DFT results

Compound  Symmetry  Case  experiment  Theory  Remark  Result
C10H2F4O2S  P-1  -  -  r2SCAN+rVV10  -  calculated Eg (direct) 3.269 eV
ordered Ga0.2Al0.8P0.2As0.8  Imm2  -  -  r2SCAN  -  calculated Eg (direct) 1.878 eV
GaSb2Se  C2/m  -  -  HSE06  -  calculated Eg (direct) 0.926 eV
rock-salt AlN  -  +1.5% uniaxial strain along [001], other dimensions held  AlN (F-43m): smallest direct gap 5.93 eV (film, spectroscopic ellipsometry)  HSE06  -  calculated Eg (direct) 7.042 eV; harmonic mean of the directional hole effective masses 0.589 m_e; energy difference ΔE with respect to the unstrained lattice 2.520 meV per atom; uniaxial stress (tension positive) 6.523 GPa
calcium zinc oxide Ca4ZnO5  I4  -  -  LDA  -  calculated Eg (direct) 3.230 eV
4H-ZnS  -  -  band gap 3.85 eV (4H)  DD-PBE0  -  calculated Eg (direct) 3.357 eV; median photon energy hν for optical transitions 7.487 eV
RbVBr6  F-43m  -  -  HSE06  -  calculated Eg (direct) 1.364 eV
SrCaPb  Pnma  +3.6% shear strain between [010] and [001]  -  mBJ  -  calculated Eg (direct) 0.675 eV
NaBeAs  P63/mmc  -2% biaxial strain in the (10-10) plane  -  HSE06  -  calculated Eg (direct) 2.255 eV
potassium copper gold carbide K2CuAuC4  P4/mmm  -  -  DSH  -  calculated Eg (direct) 4.263 eV
ordered Cd0.625Hg0.375S  P3m1  -1.6% biaxial strain in the (11-20) plane  -  r2SCAN  -  calculated Eg (direct) 0.627 eV
C2Cl2FNS  P212121  +1.2% biaxial strain in the (001) plane  -  HSE06+D3  -  calculated Eg (direct) 5.263 eV; energy difference ΔE with respect to the unstrained lattice -0.117 meV per atom; mean in-plane stress (negative in compression) 0.094 GPa
ordered Cd0.8Hg0.2S0.8Te0.2  Cm  +1.6% biaxial strain in the (001) plane  -  LDA  doubtful: the gap is so narrow that the bands may be crossed or inverted  calculated Eg (direct) 0.020 eV
ZrSi5N8  I-4  -  -  evGW0@r2SCAN  -  calculated Eg (direct) 5.006 eV
sodium manganese bismuth oxide Na3Mn2BiO6  C2/m  -  -  HSE06  -  calculated Eg (direct) 2.421 eV; highest spin moment of any atom 3.748 Bohr magnetons
Na3Cu3As2Se2S6  P1  -  -  HLE16  -  calculated Eg (direct) 1.183 eV
lonsdaleite (C)  P63/mmc  -  C (diamond, Fd-3m): smallest direct gap 7.3 eV  PBE0  -  calculated Eg (direct) 7.082 eV
SrZrO3  R-3c  -  -  HSE06  -  calculated Eg (direct) 5.414 eV
ordered CsHgBrI1.5Cl0.5  Pm  +1.6% uniaxial strain along [001]  -  HSE06  doubtful: it relaxed to a cell whose proportions differ from the given one's by over 8%  calculated Eg (direct) 3.322 eV; harmonic mean of the directional hole effective masses 1.680 m_e; energy difference ΔE with respect to the unstrained lattice 2.322 meV per atom; uniaxial stress (tension positive) 0.107 GPa
silver zinc gallium oxide AgZn2GaO4  I-42m  at 4 GPa  -  HSEsol  -  calculated Eg (direct) 1.821 eV
ordered CsBa0.5Sr0.5TeF  P4mm  -  -  HSE06  -  calculated Eg (direct) 1.948 eV
Ca3YNP2  Immm  +1.5% uniaxial strain along [001], other dimensions held  -  HSE06  -  calculated Eg (direct) 1.675 eV
Pb3Zn4S3Te4  R3m  on the lattice of Cd3Zn4S3Te4  -  PBEsol  -  calculated Eg (direct) 0.690 eV
C11H6ClO3P  P-1  at 4.5 GPa  -  HSE06+D3(BJ)  -  calculated Eg (direct) 3.076 eV
GeSi2  P-3m1  -  -  LAK  -  calculated Eg (direct) 1.188 eV
lead hafnium zirconium oxide Pb2Hf2ZrO8  C2/m  -  -  HSE06  -  calculated Eg (direct) 4.779 eV; median photon energy hν for optical transitions 8.414 eV
GeAs2Te4  R-3m  +1% biaxial strain in the (0001) plane  -  HSEsol  -  calculated Eg (direct) 0.452 eV
In4Al2Sb3As3  P-4m2  +1.2% biaxial strain in the (001) plane  -  HSE06  -  calculated Eg (direct) 0.378 eV; median photon energy hν for optical transitions 3.845 eV
sodium gold sulfide Na3AuS2  R32  -  -  HSE06  -  calculated Eg (direct) 3.272 eV; harmonic mean of the directional hole effective masses 1.582 m_e
Ag2SiSe3  Cc  on the lattice of Ag2SiS3  -  PBEsol  -  calculated Eg (direct) 1.386 eV
C15H26O3S  P1  -  -  evGW0@r2SCAN  -  calculated Eg (direct) 7.491 eV
ordered Sc0.25Ga0.75N  P-43m  on the lattice of ScAl3N4  -  r2SCAN+SOC  -  calculated Eg (direct) 3.341 eV